When RePtSb (F-43m) is calculated with PBEsol (remark: without LO-TO splitting), the highest phonon wavenumber at q = 0 (without LO–TO splitting) is 159 cm-1.
We ran PBEsol on GeSi3O8 (Immm, No. 71) ((001) plane strained biaxially by -1.5%) (remark: without LO-TO splitting) and found that its highest phonon wavenumber at q = 0 (without LO–TO splitting) is 935 cm-1.
When W3NbC4 (P4/mmm, No. 123) is calculated with MACE-MPA-0 (machine-learned potential) (remark: without LO-TO splitting), the highest phonon wavenumber at q = 0 (without LO–TO splitting) is 623 cm-1.
When tantalum(IV) sulfide (R-3m, No. 166) is calculated with r2SCAN+rVV10 (remark: without LO-TO splitting), the highest phonon wavenumber at q = 0 (without LO–TO splitting) is 381 cm-1. As measured, TaS2 (2H, P63/mmc) has a highest zone-centre phonon of 400 cm⁻¹ (Raman spectroscopy).
We ran r2SCAN on RbAgF3 (Pm-3m) (+0.5% uniaxial strain along [111]) (remark: without LO-TO splitting) and found that its highest phonon wavenumber at q = 0 (without LO–TO splitting) is 440 cm-1. As measured, unstrained RbAgF3 (tetragonal distorted perovskite, I4/mcm) has a highest zone-centre phonon of 477 cm⁻¹ (powder, 300 K, Raman).
When LuAgS2 (I41/amd, No. 141) ((100) plane strained biaxially by -0.8%) is calculated with PBEsol (remark: without LO-TO splitting), the highest phonon wavenumber at q = 0 (without LO–TO splitting) is 309 cm-1.
We ran PBEsol on zirconium oxide (P42/nmc, No. 137) (uniaxially strained by +1.2% along [001]) (remark: without LO-TO splitting) and found that its highest phonon wavenumber at q = 0 (without LO–TO splitting) is 639 cm-1. Measurements on unstrained ZrO2 (tetragonal, P42/nmc) find a highest zone-centre phonon of 648 cm⁻¹ (powder, Raman spectroscopy).
We ran PET-OMat-S (machine-learned potential) on NbVN2 (P3m1) (remark: without LO-TO splitting) and found that its highest phonon wavenumber at q = 0 (without LO–TO splitting) is 571 cm-1.
We ran SevenNet-0 (machine-learned potential) on LuCoMnSi2 (I-4m2, No. 119) (remark: without LO-TO splitting) and found that its highest phonon wavenumber at q = 0 (without LO–TO splitting) is 374 cm-1.
When CsAuAgCl3 (Ama2, No. 40) is calculated with PET-MAD-S 1.6 (machine-learned potential) (remark: without LO-TO splitting), the highest phonon wavenumber at q = 0 (without LO–TO splitting) is 319 cm-1.
We ran PET-OMat-S (machine-learned potential) on Ru3CoNi8 (Pmmm, No. 47) (remark: without LO-TO splitting) and found that its highest phonon wavenumber at q = 0 (without LO–TO splitting) is 245 cm-1.
When NbNi4Sn (F-43m, No. 216) is calculated with PET-OMat-S (machine-learned potential) (remark: without LO-TO splitting), the highest phonon wavenumber at q = 0 (without LO–TO splitting) is 370 cm-1.